Calculated properties

rock-salt cadmium sulphide [Fm-3m], (001)-plane biaxial strain: +3% by DFT-r2SCAN (remark: without LO-TO splitting) -> top zone-centre optical mode 190 1/cm [observed: CdS (F-43m): highest zone-centre phonon 246 cm⁻¹ (film, 4.1 nm, 100 K, in situ resonant Raman)]